When B2PN (P-4m2) is calculated with DFT (PBEsol) (remark: doubtful: the gap is so narrow that the bands may be inverted), the hole conductivity effective mass (directional harmonic mean) is 0.244 m_e.
We ran DFT (PBE) on CrCTe (Pmn21) and found that its mean atomic volume is 15.4 A^3/atom.
We ran r2SCAN meta-GGA on Ti2ZrN3 (C2/m) and found that its shortest center-to-vertex distance in the N coordination polyhedron is 2.115 angstrom and its maximum first-shell N–neighbour separation r_max is 2.271 angstrom.
When cubic perovskite lead metagermanate (+2% uniaxial deformation along [001]) is calculated with SevenNet-0+D3(BJ) (machine-learned potential), the mean atomic volume is 11.7 A^3/atom. In experiments on unstrained PbGeO3 (R-3), the volume is 17.08 Å³/atom (293 K, diffraction).
We ran r2SCAN meta-GGA on MnPtSi (F-43m) and found that its mean atomic volume is 16.5 A^3/atom.
We ran GW (G₀W₀@PBE) on ordered Sn0.5Ge0.5O2 (Cmmm) (-1% isotropic strain within the (001) plane) and found that its calculated direct band gap is 2.791 eV.
When cubic perovskite strontium cobaltite (+2% isotropic strain within the (111) plane) is calculated with DFT (PBEsol), the mean atomic volume is 11.1 A^3/atom. When unstrained SrCoO3 (Pm-3m) is measured, the volume is 11.23 Å³/atom (diffraction).
We ran DFT (PBE) on BiNiO3 (bismuth nickelate) (R3c) (+1.5% isotropic strain within the (11-20) plane) and found that its mean atomic volume is 12.0 A^3/atom.
When MnPt5Ni6 (P4/mmm) is calculated with PET-OMat-S (machine-learned potential), the isotropic shear modulus μ (Hill approximation) is 79.72 GPa, the Young's modulus (Voigt–Reuss–Hill average) is 210.8 GPa, the elastic stiffness c11 is 330.0 GPa, the elastic stiffness c12 is 128.6 GPa, the elastic stiffness c13 is 161.4 GPa and the elastic stiffness c33 is 231.8 GPa.
We ran DFT (PBEsol) on SnRuSr2O6 (C2/m) (ε = +1% along [100], all other strain components zero) and found that its net spin moment is 0.20 μB/atom.
When CSi2O6 (C2) is calculated with DFT (PBE), the calculated direct band gap is 6.153 eV.
We ran vdW-DF on alpha-SnO (P4/nmm) (+2% biaxial strain in the (001) plane, other dimensions held) (remark: doubtful: it relaxed to a cell whose proportions differ from the given one's by over 8%) and found that its calculated direct band gap is 1.680 eV. In experiments on unstrained SnO (P4/nmm), the smallest direct gap is 2.27 eV.
When MnNi (R-3m) (on the lattice of MoNi) is calculated with DFT (PBEsol) (remark: doubtful: the average over energy may be far from the value at the Fermi level itself, and can even change the other way), the DOS near E_F (about ±0.2 eV) is 1.136 states/eV per atom.
When WCoP (Pnma) (+2% uniaxial deformation along [010]) is calculated with DFT (PBEsol), the lattice parameter a is 5.686 angstrom, the cell length b is 3.785 angstrom, the lattice parameter c is 6.663 angstrom, the volumetric mass density is 12.68 g cm⁻³, the average nearest-neighbour interatomic distance is 2.225 angstrom and the shortest center-to-vertex distance in the Co coordination polyhedron is 2.157 angstrom.
When PbSnSSe (Pm) (-2% biaxial strain in the (001) plane) is calculated with rev-vdW-DF2, the mean atomic volume is 26.1 A^3/atom.
We ran PET-MAD-S 1.6 (machine-learned potential) on YP (yttrium phosphide) (Fm-3m) and found that its longitudinal sound velocity v_l (polycrystalline) is 6.097 km s⁻¹, its transverse elastic wave velocity in the polycrystal is 3.718 km s⁻¹ and its Debye temperature from elastic wave velocities is 429.8 K.